| Crystal | Symmetry | System | Method | Remark | Theoretical energy band gap [eV] | measured |
|---|---|---|---|---|---|---|
| GaHgO<sub>6</sub>Sn<sub>2</sub> | R3 | biaxial ε<sub>∥</sub> = +3%, (0001) plane | PBE | - | 0.00 | - |
| ordered Sn<sub>0.125</sub>Ge<sub>0.625</sub>Si<sub>0.25</sub> | R3m | P = 3 GPa | GFN1-xTB (tight binding) | - | 0.00 | - |
| ordered K<sub>0.5</sub>Na<sub>0.5</sub>Cl | P-3m1 | biaxial ε<sub>∥</sub> = +1.5%, (0001) plane | PBE0 | - | 6.96 | - |
| GeSi9 | I-4 | on the lattice of SnSi9 | PBEsol | - | 0.52 | - |
| BeLiN | P2<sub>1</sub>/c | - | PBEsol | - | 2.59 | - |
| HfNb<sub>3</sub>O<sub>8</sub> | C222 | - | r2SCAN | - | 0.00 | - |
| Se<sub>4</sub>SnV | P2/m | - | HSEsol | - | 0.00 | - |
| L1₁-ordered CuPt | - | uniaxially strained by +2% along [0001], zero transverse strain | LDA (VWN) | - | 0.00 | - |
| GeHfO<sub>8</sub>Ti<sub>2</sub> | P2 | lattice fixed to that of HfZrTi<sub>2</sub>O<sub>8</sub> | PBE | - | 2.59 | - |
| Bi<sub>2</sub>InSbTe<sub>6</sub> | - | 2D sheet, under an in-plane biaxial strain of +1% | HSE06 | - | 1.05 | - |
| Cd<sub>2</sub>O<sub>3</sub>Zn | C2/m | - | r2SCAN | - | 0.00 | - |
| ordered GaTe<sub>0.75</sub>Se<sub>0.25</sub> | P-3m1 | P-3m1 site ordering, fraction of unlike pairs = 0% | r²SCAN+rVV10 | - | 0.70 | - |
| MoO<sub>6</sub>Te | - | 2D sheet, lattice fixed to that of WMoO<sub>6</sub> | PBEsol | - | 0.00 | - |
| BLiSe<sub>2</sub> | P3m1 | +3% (0001) biaxial strain, out-of-plane dimension fixed | r²SCAN0 | - | 1.42 | - |
| ordered PbS<sub>0.5</sub>Se<sub>0.5</sub> | R-3m | +1.5% strain applied along the [0001] axis | AM05 | - | 0.38 | unstrained PbS0.5Se0.5 (alloy, Fm-3m): band gap = 0.33 eV (300 K) |
| S<sub>3</sub>W | P4/nmm | - | HSE06 | doubtful: the step to a band edge, which was taken from another method's bands, may not hold here | 0.00 | - |
| ordered K<sub>1.5</sub>Na<sub>0.5</sub>TeO<sub>3</sub> | P-3 | biaxial ε<sub>∥</sub> = -2.4%, (0001) plane | HSE06 | - | 4.76 | - |
| CGeSn<sub>2</sub> | P-4m2 | P = 4 GPa | r2SCAN | - | 0.00 | - |
| Co<sub>3</sub>O<sub>7</sub>P | R3m | lattice fixed to that of Fe<sub>3</sub>PO<sub>7</sub> | PBE | doubtful | 0.00 | - |
| AgAlSTe | Pmm2 | - | HSE06 | - | 0.53 | - |
| Ge3N2O3 | Cmc21 | - | HSE06@PBE | - | 2.74 | - |
| Sr2H3I | P-3m1 | +2% uniaxial strain along [1-100] | HSE06@PBE | - | 3.03 | - |
| In<sub>2</sub>O<sub>3</sub> | R-3c | P = 15 GPa | PBE | - | 1.69 | In2O3 (corundum type, R-3c) at ambient pressure: band gap = 3.0 eV (approximate) |
| diamond (C) | - | P = 1.5 GPa | PBEsol | - | 4.03 | C (diamond, Fd-3m) at ambient pressure: band gap = 5.48 eV (0 K) |
| rock-salt BrCs | Fm-3m | P = 3 GPa | LDA | - | 4.70 | BrCs (Pm-3m) at ambient pressure: band gap = 7.3 eV |
| LaNaO<sub>6</sub>Zr<sub>2</sub> | P4/mmm | P = 12 GPa | WC | - | 3.14 | - |
| Heusler MnNi2Ge | Fm-3m | at 10 GPa | SCAN | - | 0.00 | - |
| AsIn | Cmcm | - | HSEsol | - | 0.00 | AsIn (phase not stated): band gap = 0.36 eV (300 K, thermal band gap) |
| AlAsBiP | R3m | lattice fixed to that of InAlPAs | PBE | - | 0.00 | - |
| As<sub>2</sub>GaY | P3m1 | P = 4 GPa | GW (G0W0 from PBEsol) | - | 0.91 | - |
| Cs3BiSbBr9 | P3m1 | +2.4% uniaxial strain along [1-100] | HSE06@PBE | - | 2.97 | - |
| B1 AgCl | - | +2.4% (111) biaxial strain, out-of-plane dimension fixed | B3LYP | - | 2.71 | unstrained AgCl (Fm-3m): band gap = 3.27 eV (indirect) |